DFT results

| Crystal | Space group | Method | Result | measured |
|---|---|---|---|---|
| RbHgZnF6 | C2/m | DFT (r2SCAN) | electron occupation of the 2p subshell per fluorine atom 5.7; occupied F 2p band centre relative to EF -2.66 eV | - |
| manganese niobate | Pbcn, no. 60 | r2SCAN+U | average Bader charge of Mn 1.63 e; average Bader charge of Nb 2.84 e; average Bader charge of O -1.22 e | - |
| V4O9 | C2/m | r2SCAN+U | a-axis electron effective mass 3.8 m_e; electron m* (∥ b) 4.5 m_e; electron mass parallel to the c-axis 31 m_e | - |
| Co2NpCl8 | C2/c | r2SCAN+U+rVV10 | magnitude of the Co spin magnetic moment with spin-orbit coupling 2.67 μB; magnitude of the Np spin magnetic moment with spin-orbit coupling 2.71 μB; total spin magnetization with SOC 3.13 μB per formula unit | - |
| C-type lutetium oxide | - | DFT (r2SCAN) | bulk elastic modulus 163 GPa | bulk modulus = 144 GPa (powder, equation of state) |
| CsSnMoF6 | Imma, no. 74 | hybrid DFT (HSE06) | theoretical direct band gap 3.40 eV | - |
| HfAu6Zn | C2/m, no. 12 | DFT (r2SCAN) | lightness in the CIE L*a*b* color space 81; CIELAB a* 1; CIELAB b* 4; colour coordinate C* (CIELAB) 4 | - |
| Tl2InPaSe4 | P2/m, no. 10 | r2SCAN+rVV10 | N(EF) 0.40 per eV per atom | - |
| SrAgBi | Pnma, no. 62 | r2SCAN+rVV10 | absorptance averaged over the solar spectrum in the opaque limit 54 %; visible transmittance T_vis at a film thickness of 10 nm 19 %; width of the energy range where the principal components of Re ε differ in sign 0.00 eV; mean imaginary dielectric constant ε₂ due to interband transitions at wavelengths of 800 to 2500 nm 6.6 | - |
| Ir8Pd | I4/mmm | DFT (r2SCAN) | elastic shear modulus 203 GPa; Young's modulus (Y) 510 GPa; ν 0.26; D_calc 21.3 g/cm³; bulk modulus −V(∂P/∂V) 351 GPa; universal anisotropy 0.13 | - |
| Nb6Co7 μ phase | - | DFT (r2SCAN) | N(EF) 0.88 per eV per atom | - |
| Ba3Pd2Ag7 | R-3m, no. 166 | DFT (r2SCAN) | bare intraband plasma frequency ħω_p 3.49 eV; smallest eigenvalue of the unscreened plasma frequency tensor 3.37 eV; lowest-energy plasmon 8.19 eV; LSPR quality factor −ε′/ε″ (λ = 633 nm) 0.46; absorptance averaged over the solar spectrum in the opaque limit 39 %; visible transmittance T_vis at a film thickness of 10 nm 39 % | - |